Computed values

At the r2SCAN meta-GGA level, MgMn2P2 (space group #139) shows a ρ_calc of 4.82 g/cc, a ΔE vs. competing phases of 126 meV atom⁻¹, a cohesive energy Ec of 3.51 eV per atom and a DOS(EF) of 0.30 per eV per atom.
At the r2SCAN+rVV10 level, NaMnSi2O6 pyroxene shows a cell volume per atom of 10.5 Å³/atom. In experiments on it, the volume is 10.60 Å³/atom (diffraction).